Calculated properties

With GW (G0W0 from PBE), we obtain for β-quartz silicon(IV) oxide (uniaxially strained by +1.2% along [0001]) a theoretical smallest valence-to-conduction band gap at the same k-point of 8.886 eV. In the lab, unstrained SiO2 (P42/mnm) shows an optical gap of 8.75 eV (single crystal, 290 K, optical absorption threshold).